We ran HSE06@PBE on Ga3PAs2 in Pmm2 (+1% biaxial strain in the (100) plane) and found that its calculated band gap is 1.54 eV. When TiO2(B) (+3.6% strain applied along the [010] axis) is calculated with GLLB-SC, the calculated band gap is 4.71 eV. Experiment gives TiO2 (TiO2 (B), C2/m) a band gap of 3.0 eV (n-type). We ran PBE+D3 on orthorhombic MgSiN2 (+2% (010) biaxial strain) and found that its calculated band gap is 3.98 eV. As measured, unstrained MgSiN2 (wurtzite-type superstructure, orthorhombic, Pna21) has a band gap of 5.6 eV (powder, X-ray absorption and emission spectroscopy). We ran GW (G0W0 from PBE) on WS2 in P63/mmc (+4.5% uniaxial strain along [1-100], other dimensions held) and found that its calculated band gap is 1.26 eV. In the lab, unstrained WS2 (P63/mmc) shows a band gap of 1.35 eV (indirect). We ran hybrid DFT (HSE06) on WMo3O12 in Pm (+2% uniaxial strain along [100], other dimensions held) and found that its calculated band gap is 2.99 eV. We ran DFT (PBE) on W5Mo3 in P2 and found that its calculated band gap is 0.00 eV. When monoclinic hafnium platinum selenide (HfPtSe4) in P2/m is calculated with hybrid DFT (HSE06), the calculated band gap is 0.56 eV. We ran DFT (PBEsol) on monoclinic hafnium zirconium oxide (HfZrO4) in P21 (+3.6% (010) biaxial strain) and found that its calculated band gap is 3.80 eV. When tetragonal PbHgSeTe in P4/mmm (external pressure of 4 GPa) is calculated with SCAN, the calculated band gap is 0.00 eV. We ran DFT (r2SCAN) on SnCd6SeTe6 in Cm and found that its calculated band gap is 0.00 eV. When PtP2 in P-3m1 is calculated with r2SCAN+rVV10, the calculated band gap is 0.00 eV. We ran DFT (PBE) on cubic perovskite PbSnO3 and found that its calculated band gap is 1.04 eV. As measured, PbSnO3 (Fd-3m) has a band gap of 2.8 eV (powder, UV-vis diffuse reflectance). We ran rev-vdW-DF2 on Ge2SbGaS5 in P3m1 and found that its calculated band gap is 0.27 eV. When tetragonal In2PAs in P-4m2 is calculated with PBEsol0, the calculated band gap is 1.03 eV. We ran PBE0@PBE on SnGe7O8 in Cm and found that its calculated band gap is 2.59 eV. We ran B3LYP on wurtzite AlSb and found that its calculated band gap is 2.08 eV. Measurements on AlSb (F-43m) find a band gap of 1.6 eV. When tetragonal palladium platinum germanide (PdPtGe2) in P4mm is calculated with DFT (r2SCAN), the calculated band gap is 0.00 eV. We ran DFT (r2SCAN) on a 2D sheet of GeSSe (both in-plane lattice constants changed by +0.8%) and found that its calculated band gap is 0.47 eV. When hexagonal SiGe in P63mc (-1.5% (11-20) biaxial strain) is calculated with DFT (PBEsol), the calculated band gap is 0.00 eV. When Si0.5Ge0.5 (alloy, amorphous) is measured, the optical gap is 1.45 eV (film, hydrogenated a-Si,Ge:H, about 50 at.% Ge, glow discharge, Tauc plot). When Si3Ge3N8 in Pm (+1% biaxial strain in the (001) plane) is calculated with DFT (LDA), the calculated band gap is 3.07 eV. We ran HSE06@PBE on 2H-SnS2 and found that its calculated band gap is 2.05 eV. Measurements on it find a band gap of 2.2 eV (CdI2 type, berndtite). We ran DFT (PBEsol) on cubic lithium sulfide (Li2S) in Fm-3m (at the lattice parameters of Li2Se) and found that its calculated band gap is 3.29 eV. When monoclinic aluminum gallium arsenide (AlGaAs2) in Cm is calculated with DFT (LDA), the calculated band gap is 0.74 eV. When monoclinic Mo2S3Se in P2/m is calculated with PBE+D3(BJ), the calculated band gap is 0.67 eV. In the lab, Mo2S3Se (alloy, P63/mmc) shows an optical gap of 1.79 eV (1 layer, photoluminescence). We ran DFT (r2SCAN) on a 2D sheet of GeSc2Se2Te2 and found that its calculated band gap is 0.16 eV. We ran DFT (PBE) on zinc-blende SnC and found that its calculated band gap is 0.64 eV. We ran PBE+D3(BJ) on trigonal cadmium indium tin oxide (CdIn2SnO4) in P-3m1 and found that its calculated band gap is 0.00 eV. When monoclinic SnCSi2O8 in C2 (-2.25% (001) biaxial strain) is calculated with DFT (LDA), the calculated band gap is 2.77 eV. We ran revPBE on BC2P in Pmm2 and found that its calculated band gap is 0.37 eV. When InGaAl2Se6 in Pm is calculated with PBE0@PBE, the calculated band gap is 2.48 eV. We ran DFT (LDA) on orthorhombic molybdenum iron boride (MoFe2B4) in Immm (ε = -1.5% along [010], all other strain components zero) and found that its calculated band gap is 0.00 eV. When monoclinic potassium gallium telluride (K3GaTe3) in P21/c is calculated with hybrid DFT (HSE06), the calculated band gap is 2.49 eV.